{"formula": "TaWC2", "sg": "P3m1", "xc": "LDA", "remark": "doubtful", "formation energy from the elements [eV/atom]": 0.33}
{"formula": "monoclinic ordered CdPbS0.5Se0.5Te", "sg": "Pm", "case": "periodic 1/1 multilayer", "xc": "MACE-MPA-0 (machine-learned potential)", "formation energy from the elements [eV/atom]": -0.41}
{"formula": "monoclinic ordered Hf0.25Zr0.25Ti0.5Si0.5Ge0.5", "sg": "Pm", "case": "periodic 1/1 multilayer", "xc": "PBE", "formation energy from the elements [eV/atom]": -0.74}
{"formula": "ThGeTe", "sg": "I4/mmm", "xc": "HSE06", "calculated band gap [eV]": 0.00}
{"formula": "trigonal ordered Ta0.5Nb0.5N", "sg": "P321", "xc": "LDA+SOC", "electronic density of states near the Fermi level (within about 0.4 eV) [states/eV per atom]": 0.127}
{"formula": "triclinic Li4O6SeTe", "sg": "P1", "case": "periodic 1/1 multilayer", "xc": "WC", "remark": "doubtful", "hole effective mass (harmonic mean over directions) [mₑ]": 2.500}
{"formula": "WSeS", "sg": "P-3m1", "case": "2 + 2 superlattice", "xc": "r2SCAN", "hole effective mass (harmonic mean over directions) [mₑ]": 0.708}
{"formula": "tetragonal ordered VTa0.5Nb0.5O4", "sg": "P-4m2", "case": "periodic 2/2 multilayer", "xc": "CHGNet 0.3.0 (machine-learned potential)", "cell volume per atom [Å3/atom]": 12.8}
{"formula": "tungsten disulfide (WS2)", "case": "nanosheet, two monolayers stacked with a 180° twist, sulfur above tungsten", "xc": "PBEsol0", "EA [eV]": 3.49}
{"formula": "BiSbSe3", "case": "nanosheet, two monolayers stacked with a 180° twist, selenium above bismuth", "xc": "r2SCAN", "remark": "doubtful", "ionization energy [eV]": 5.63}
{"formula": "indium monotelluride (InTe)", "case": "nanosheet, bilayer, parallel stacking, Te over In", "xc": "PBE+D3", "calculated band gap [eV]": 0.99}
{"formula": "BaSrTi2O6", "sg": "P4/mmm", "case": "1 + 1 superlattice", "xc": "LDA", "remark": "doubtful", "hole effective mass (harmonic mean over directions) [mₑ]": 1.149}
{"formula": "trigonal Au3BrPRb", "sg": "P3m1", "xc": "PBE", "hole effective mass (harmonic mean over directions) [mₑ]": 0.349}
{"formula": "trigonal AlInN3Y", "sg": "P3m1", "xc": "SevenNet-0 (machine-learned potential)", "cell volume per atom [Å3/atom]": 12.1}
{"formula": "cubic InMnNi2", "sg": "Fm-3m", "xc": "PET-OMat-S (machine-learned potential)", "formation energy from the elements [eV/atom]": -0.11, "measured": "formation enthalpy = -97.99 kJ/mol (298 K, direct reaction calorimetry)"}
{"formula": "BiSbTe3", "case": "nanosheet", "xc": "HSE06", "remark": "doubtful", "EA [eV]": 4.15}
{"formula": "chromium diselenide (CrSe2)", "case": "nanosheet", "xc": "LDA", "magnetization M [μB per atom]": 0.71}
{"formula": "monoclinic PbSSnTe", "sg": "Pm", "case": "periodic 4/4 multilayer", "xc": "PBE", "formation energy from the elements [eV/atom]": -0.36}
{"formula": "B3 aluminum antimonide", "xc": "PET-OMAD-S+D3(BJ) (machine-learned potential)", "formation energy from the elements [eV/atom]": -0.03, "measured": "formation enthalpy = -50.4 kJ/mol"}
{"formula": "fluorite-type barium chloride", "xc": "PBE", "bulk elastic modulus [GPa]": 30, "measured": "BaCl2 (Pnma): bulk modulus = 47.2 GPa"}
{"formula": "ordered In0.5Ga0.5S", "case": "nanosheet, bilayer, one layer rotated by 180°, S directly above S", "xc": "r²SCAN+D4", "remark": "doubtful", "EA [eV]": 4.05}
{"formula": "orthorhombic BrIn2P", "sg": "Pmn21", "xc": "PBEsol", "unit-cell edge length a [angstrom]": 4.133, "cell length b [angstrom]": 4.558, "length of lattice vector c [angstrom]": 11.27, "crystal density [g cm⁻³]": 5.329, "average distance from each atom to its closest neighbor [angstrom]": 2.626, "average nearest-neighbor distance around In (CN = 4) [angstrom]": 2.761}
{"formula": "trigonal ordered Mo0.5W0.5N", "sg": "P3m1", "case": "periodic 2/2 multilayer", "xc": "PBE", "electronic density of states near the Fermi level (within about 0.4 eV) [states/eV per atom]": 0.367}
{"formula": "monoclinic Al3AsP2", "sg": "Cm", "xc": "MACE-MPA-0 (machine-learned potential)", "shear sound speed (polycrystalline) [km/s]": 3.701, "Debye temperature Θ_D from the average sound velocity [K]": 442.4}